Compound; Space group; System; Functional; Result; experiment
rhombohedral P₄Si₂W; R3m; -; r2SCAN+rVV10 with independent particles and HSE06's gap; "ε∞ (IPA) 13.63; spread in the absorption edge across light polarizations 1.35 eV; maximum theoretical power conversion efficiency (PCE) of a solar absorber layer 500 nm thick 25.4 %; absorption coefficient at 589 nm 10.24 per μm"; -
tetragonal C₂N₄Th; I4/mmm; gap: own, wavelength: 589, thickness: 500; r2SCAN with independent particles and r2SCAN's gap; ε∞ (IPA) 5.09; -
orthorhombic CdCs₂Ge₄; Imm2; gap: HSE06, wavelength: 1550, thickness: 500; r2SCAN+rVV10 with independent particles and HSE06's gap; ε∞ (IPA) 7.39; -
claudetite II (diarsenic trioxide); P2₁/c; -; r2SCAN with independent particles and G0W0's gap; "ε∞ (IPA) 3.35; Abbe number 40.2; spread in the absorption edge across light polarizations 0.08 eV; absorption coefficient at 230 nm 0.00 per μm"; -
CsGa3; I-4m2; -; r2SCAN with independent particles and r2SCAN's gap; "ε∞ (IPA) 29.11; spread in the absorption edge across light polarizations 0.13 eV"; -
rhombohedral KO₂Sc; R-3m; -; r2SCAN+rVV10 with independent particles and HSE06's gap; "ε∞ (IPA) 3.44; Abbe number 41.8; spread in the absorption edge across light polarizations 0.01 eV; maximum theoretical power conversion efficiency (PCE) of a solar absorber layer 500 nm thick 0.0 %; absorption coefficient at 589 nm 0.00 per μm"; -
ZnSbAs; Pna21; -; r2SCAN+D4 with independent particles and r2SCAN+D4's gap; "ε∞ (IPA) 12.13; spread in the absorption edge across light polarizations 0.23 eV"; -
tetragonal AsMgRb; P4/nmm; -; r2SCAN+rVV10 with independent particles and r2SCAN+rVV10's gap; "ε∞ (IPA) 6.63; spread in the absorption edge across light polarizations 0.45 eV"; -
BC2N; Amm2; -; r2SCAN+rVV10 with independent particles and HSE06's gap; "ε∞ (IPA) 7.67; spread in the absorption edge across light polarizations 0.34 eV; maximum theoretical power conversion efficiency (PCE) of a solar absorber layer 500 nm thick 21.7 %"; -
orthorhombic CuKS₃Ti; Pnma; -; an independent-particle absorption spectrum (r2SCAN, shifted to HSE06's gap); "ε∞ (IPA) 7.99; Δn(ω→0) in the IPA 0.652; long-wavelength refractive index (IPA) 2.83; spread in the absorption edge across light polarizations 0.85 eV; theoretical absorption onset relative to the band gap 0.16 eV"; -
HfZrO2Se2; P21; -; r2SCAN with independent particles and HSE06's gap; "ε∞ (IPA) 7.36; Abbe number 14.3; spread in the absorption edge across light polarizations 0.01 eV; maximum theoretical power conversion efficiency (PCE) of a solar absorber layer 500 nm thick 0.4 %; absorption coefficient at 589 nm 0.00 per μm"; -
monoclinic Br₁₂HgInY₃; C2; -; r2SCAN+rVV10 with independent particles and HSE06's gap; "ε∞ (IPA) 3.81; maximum theoretical power conversion efficiency (PCE) of a solar absorber layer 500 nm thick 9.6 %"; -
tetragonal CsGaO₂; I-42d; gap: HSE06, wavelength: 589, thickness: 500; r2SCAN with independent particles and HSE06's gap; ε∞ (IPA) 3.17; -
cubic ordered Mg₀.₂₅Zn₀.₇₅S; P-43m; -; r2SCAN with independent particles and HSE06's gap; "ε∞ (IPA) 4.85; Abbe number 20.6; spread in the absorption edge across light polarizations 0.00 eV; maximum theoretical power conversion efficiency (PCE) of a solar absorber layer 500 nm thick 0.9 %; absorption coefficient at 589 nm 0.00 per μm"; -
tetragonal Cl₄I₂K₂Te; I4/m; -; an independent-particle absorption spectrum (r2SCAN, shifted to HSE06's gap); "ε∞ (IPA) 4.49; spread in the absorption edge across light polarizations 0.01 eV; theoretical absorption onset relative to the band gap 0.26 eV"; -
trigonal P₄S₆Se₅W₄; P3; -; r2SCAN+rVV10 with independent particles and HSE06's gap; "ε∞ (IPA) 8.26; spread in the absorption edge across light polarizations 0.36 eV; maximum theoretical power conversion efficiency (PCE) of a solar absorber layer 500 nm thick 16.4 %; absorption coefficient at 589 nm 0.00 per μm"; -
tetragonal Br₂IK; P4/mmm; -; r2SCAN+rVV10 with independent particles and HSE06's gap; "ε∞ (IPA) 4.49; spread in the absorption edge across light polarizations 2.18 eV; maximum theoretical power conversion efficiency (PCE) of a solar absorber layer 500 nm thick 4.7 %; absorption coefficient at 589 nm 0.08 per μm"; -
KNbO2; P-6m2; -; an independent-particle absorption spectrum (r2SCAN, shifted to HSE06's gap); "ε∞ (IPA) 7.37; Δn(ω→0) in the IPA 0.863; long-wavelength refractive index (IPA) 2.72; theoretical absorption onset relative to the band gap 0.51 eV"; -
orthorhombic InO₄PSr; Pnma; -; r2SCAN+rVV10 with independent particles and HSE06's gap; "ε∞ (IPA) 3.95; Abbe number 17.1; spread in the absorption edge across light polarizations 0.15 eV; absorption coefficient at 589 nm 0.00 per μm"; -
α-tin(II) sulfide; -; -; r2SCAN with independent particles and optB86b-vdW's gap; "ε∞ (IPA) 15.00; spread in the absorption edge across light polarizations 0.30 eV"; electronic permittivity = 19 (single crystal, along b, 300 K, oscillator fit to polarised far-infrared reflectivity)
defect chalcopyrite CdGa2S4; I-4; -; r2SCAN with independent particles and r2SCAN's gap; "ε∞ (IPA) 5.72; spread in the absorption edge across light polarizations 0.02 eV"; electronic permittivity = 6.2 (along c, 300 K)
Ruddlesden-Popper Ba2SnO4; I4/mmm; -; r2SCAN+rVV10 with independent particles and HSE06's gap; "ε∞ (IPA) 3.80; Abbe number 37.4; spread in the absorption edge across light polarizations 0.00 eV; absorption coefficient at 589 nm 0.00 per μm"; -
orthorhombic BrSY; Pmmn; -; r2SCAN with independent particles and HSE06's gap; "ε∞ (IPA) 4.18; Abbe number 18.3; spread in the absorption edge across light polarizations 0.26 eV; absorption coefficient at 589 nm 0.00 per μm"; -
Cs2HfF6; P-3m1; gap: own, wavelength: 589, thickness: 500; r2SCAN with independent particles and r2SCAN's gap; ε∞ (IPA) 2.40; -
trigonal BrSbSn; P3m1; -; r2SCAN+rVV10 with independent particles and r2SCAN+rVV10's gap; "ε∞ (IPA) 9.46; spread in the absorption edge across light polarizations 0.35 eV"; -
orthorhombic As₂Ba₂Zn; Ibam; -; r2SCAN with independent particles and r2SCAN's gap; "ε∞ (IPA) 9.73; spread in the absorption edge across light polarizations 0.13 eV"; -
tetragonal Au₂H₆KNa; I-4m2; -; an independent-particle absorption spectrum (r2SCAN, shifted to HSE06's gap); "ε∞ (IPA) 8.27; Δn(ω→0) in the IPA 0.726; long-wavelength refractive index (IPA) 2.88; spread in the absorption edge across light polarizations 0.75 eV; theoretical absorption onset relative to the band gap 0.05 eV"; -
rhombohedral As₂Li₂Sr₂Te; R-3m; gap: HSE06, wavelength: 589, thickness: 500; PBE with independent particles and HSE06's gap; ε∞ (IPA) 8.10; -
monoclinic BCs₃N₂; C2/c; -; an independent-particle absorption spectrum (r2SCAN+rVV10, shifted to HSE06's gap); "ε∞ (IPA) 4.08; spread in the absorption edge across light polarizations 0.08 eV; theoretical absorption onset relative to the band gap 0.54 eV"; -
SrCd2O3; R3m; -; r2SCAN with independent particles and r2SCAN's gap; "ε∞ (IPA) 4.82; spread in the absorption edge across light polarizations 0.11 eV"; -
orthorhombic K₂P₃; Fmmm; -; r2SCAN+rVV10 with independent particles and HSE06's gap; "ε∞ (IPA) 6.32; spread in the absorption edge across light polarizations 0.44 eV; absorption coefficient at 589 nm 9.88 per μm"; -
tetragonal Ca₂N₂Zn; I4/mmm; -; an independent-particle absorption spectrum (r2SCAN, shifted to HSE06's gap); "ε∞ (IPA) 5.63; spread in the absorption edge across light polarizations 0.04 eV; theoretical absorption onset relative to the band gap 0.96 eV"; -